When CuRh2O4 [I41/amd] is calculated with r²SCAN, the largest atomic moment is 0.43 μB, the magnetisation is 0.15 T, the size of the spin polarisation at Fermi level is 94 % and the lead of parallel spins over the best other order is 12 meV per magnetic atom. As measured, it has an ordered moment of 0.56 μB (tetragonally distorted spinel, powder, for Cu, 4 K, neutron scattering). We ran r2SCAN+U on CaFeF5 [P21/c, monoclinic] and found that its largest atomic moment is 4.03 μB, its magnetisation is 0.00 T and its lead of parallel spins over the best other order is -36 meV per magnetic atom.